DFT results

According to LDA, PbSi3 (P-4m2) has a DOS within ~0.2 eV of E_F of 0.062 states/eV per atom. At the HSE06 level, MgHgZn2S4 (R3m) (-2.4% biaxial strain in the (0001) plane) shows an ε_⊥ (normal to the (0001) plane) of 1.738 %. As measured, BiFeO3 (R3c) has a volume of 12.46 Å³/atom (298 K, diffraction). According to r2SCAN, rhombohedral BiFeO3 has an atomic volume of 12.5 Å³ per atom. According to optPBE-vdW, MgZnO2 (Pmn21) has an atomic volume of 12.8 Å³ per atom. At the WC level, AgCoP (F-43m) shows a DOS within ~0.2 eV of E_F of 0.826 states/eV per atom, a mean carrier speed at the Fermi energy of 4.043 10⁵ m/s, an electron spin polarization in an energy window around E_F of -18.97 % and a maximum local spin moment of 0.942 μB. At the MACE-MPA-0 (machine-learned potential) level, Cs2CdSeS (Ima2) shows a polycrystalline transverse sound velocity of 1.252 km/s and a θ_D^el of 124.5 K. At the HSE06 level, Pb3SrO4 (Cmmm) shows an atomic volume of 17.6 Å³ per atom. At the PBEsol level, Ca4GeS5 (I4) (remark: doubtful) shows an electron effective mass m* of 0.43 m0. At the PET-OMAD-S (machine-learned potential) level, BiCuO2 (P6_3/mmc) shows a frequency of the lowest Γ-point optical mode (negative values denote imaginary frequencies) of 16.16 1/cm. At the vdW-DF2 level, LiZn2GaSe4 (I-42m) (remark: without LO-TO splitting) shows a highest phonon wavenumber at q = 0 (without LO–TO splitting) of 330 1/cm. At the PBEsol level, Cs3Rb3Zn2HgTe3 (Imm2) shows a Γ-point frequency of the computational cell's topmost phonon branch of 82.22 1/cm and an energy relative to the composition-weighted average of CsRbHgTe and CsRbZnTe in their F-43m forms of 0.038 meV atom⁻¹. At the r2SCAN level, ordered Ga0.75Al0.25As0.25Sb0.75 (P3m1) shows a frequency of the lowest Γ-point optical mode (negative values denote imaginary frequencies) of 40.45 1/cm.